Simulation summary

[r2SCAN meta-GGA] zircon-type YVO₄, substitutional hydrogen on the oxygen site, 1 in every 24 substituted (remark: doubtful: it includes the strain energy of another functional's geometry): energy of substitution = 4.84 eV
[GGA-PBEsol] Hf₂TiMoSi₂ (P2₁/m), (100) facet, 13.8 Å thick: calculated bandgap = 0.00 eV
[rSCAN] TiRuSi (Pnma), neutral Li interstitial, 24-atom cell (remark: doubtful: the average over energy may be far from the value at the Fermi level itself, and can even change the other way): N(E) within ~0.4 eV of E_F = 0.443 states/eV per atom
[WC] Sc3Ru2Ni (P4/mmm), Mn substituting for Ni, 1 in 4: N(E) within ~0.4 eV of E_F = 0.581 states/eV per atom, spin polarization near E_F = -13.46 %, total spin magnetic moment of the cell = 3.549 μ_B, maximum local spin moment = 3.532 μ_B
[GFN1-xTB (tight binding)] ordered Sn₀.₁₂₅Si₀.₃₇₅Ge₀.₅ (Pm), neutral silicon monovacancy (site 1 of 6), 32-atom simulation cell: calculated HOMO-LUMO gap = 0.000 eV
[HISS] ordered TaPtSe₂.₅Te₁.₅ (P3m1), substitutional bromine on the selenium site (site 5 of 5), 1 in every 20 substituted: N(E) within ~0.4 eV of E_F = 0.323 states/eV per atom
[r2SCAN meta-GGA] ordered In₀.₂₅Ga₀.₇₅Sb (Pm), neutral antimony monovacancy (site 2 of 4), 32-atom simulation cell: avg. 1NN radial relaxation around the defect (+ outward, − inward) = -0.708 Å, largest displacement of a host atom = 2.871 Å
[r2SCAN+SOC] Au₂AgInSb (P3m1), (11-20) facet, 8.6 Å thick: electron work function = 4.50 eV
[MACE-MPA-0 (machine-learned potential)] TbIr₂Si₂ (P4/nmm): cell volume per atom = 16.9 Å^3/atom [experiment: TbIr2Si2 (I4/mmm): volume = 16.22 Å³/atom (diffraction)]
[r2SCAN meta-GGA] Pb3Sn2SSe4 (I4/mmm), neutral Pb vacancy (next to 4 S and 2 Se), 30-atom cell, from the pure elements (remark: doubtful): defect formation enthalpy ΔH_f = 1.75 eV
[r2SCAN meta-GGA] Ca₂PbBr₆ (P-31m), (10-10) facet, 12.6 Å thick: CBM depth below vacuum = 2.54 eV
[r2SCAN+rVV10] Sc₆Sb₂P (P-62m), neutral antimony monovacancy, 27-atom simulation cell (remark: doubtful: the average over energy may be far from the value at the Fermi level itself, and can even change the other way): N(E) within ~0.4 eV of E_F = 1.037 states/eV per atom
[r2SCAN meta-GGA] Sc4InAlN6 (Pmm2), neutral N vacancy (site 4 of 6), 48-atom cell, from the pure elements: defect formation enthalpy ΔH_f = 2.92 eV
[MACE-MPA-0 (machine-learned potential)] LaHfP2 (R-3m), neutral B interstitial, 28-atom cell, from the pure elements: defect formation enthalpy ΔH_f = 1.92 eV
[HSE06 hybrid DFT] ordered Sc₃AsTe₁.₅Se₀.₅ (P-1), substitutional chlorine on the tellurium site (site 1 of 2), 1 in every 9 substituted: energy of substitution = 0.25 eV
[BEEF-vdW] TiIrGe (Pnma) (remark: doubtful: it includes the strain energy of another functional's geometry): ΔE_f = -0.66 eV/atom
[HISS] Al₂SiS (I-42d), (110) facet, 7.8 Å thick: calculated bandgap = 1.49 eV
[DFT-LDA] chalcopyrite CdGeAs₂, substitutional indium on the germanium site, 1 in every 8 substituted (remark: doubtful: it includes the strain energy of another functional's geometry): energy of substitution = 0.32 eV
[r2SCAN meta-GGA] Na₂HOBr (P2₁/m): lattice parameter a = 6.224 Å, lattice constant b = 3.746 Å, unit-cell edge length c = 7.467 Å
[r2SCAN+rVV10+SOC] RhZnSb (F-43m), neutral rhodium monovacancy, 24-atom supercell, elemental reference states (remark: doubtful: it includes the strain energy of another functional's geometry): defect formation enthalpy ΔH_f = 1.29 eV
[r2SCAN+rVV10] RaB₂PbO₆ (R-3), neutral fluorine interstitial, 30-atom simulation cell: total spin magnetic moment of the cell = 1 μ_B, maximum local spin moment = 0.116 μ_B
[r2SCAN meta-GGA] MnCo2Ga8 (Cmmm), (110) surface, 19.2 Å film (remark: doubtful: it includes the strain energy of another functional's geometry): E_surf = 1.26 J m-2
[r2SCAN+SOC] Zr2BiAs (P63/mmc): N(E) within ~0.4 eV of E_F = 0.333 states/eV per atom
[PET-OMAD-S (machine-learned potential)] Ba₂MgAu (R3m), substitutional lead on the magnesium site, 1 in every 7 substituted: energy of substitution = -0.59 eV
[GGA-PBEsol] MgRh₄NiIn₂ (P4/mmm): N(E) within ~0.4 eV of E_F = 0.729 states/eV per atom, spin polarization near E_F = -32.48 %, maximum local spin moment = 0.886 μ_B
[EV93] Co₃Si (I4/mmm): N(E) within ~0.2 eV of E_F = 1.115 states/eV per atom, average Fermi velocity = 2.272 10⁵ m/s, spin polarization near E_F = -60.34 %, maximum local spin moment = 1.369 μ_B
[optB86b-vdW] FeCuO (P4/nmm), nanosheet, 2-layer stack (remark: not the ground state): electron work function = 4.82 eV
[HSEsol] Al₂SnSi₃O₁₁ (P1): calculated bandgap = 4.10 eV
[GGA-PBEsol] TiAgAuGa (P4/nmm): cell volume per atom = 16.4 Å^3/atom
[GGA-PBEsol] Sc2MnCo2Al (C2/m): magnetic moment = 0.47 μ_B/atom
[r2SCAN meta-GGA] Ta₄Rh₅ (I4/mmm), (100) facet, 4.2 Å thick: ⟨d_NN⟩ = 2.518 Å, separation of the film's two opposite outermost atomic planes = 3.083 Å, shortest interatomic distance = 2.464 Å
[HSE12s] Al₅NP₃As (Imm2), (100) facet, 3.8 Å thick (remark: doubtful: it includes the strain energy of another functional's geometry): E_surf = 0.77 J m-2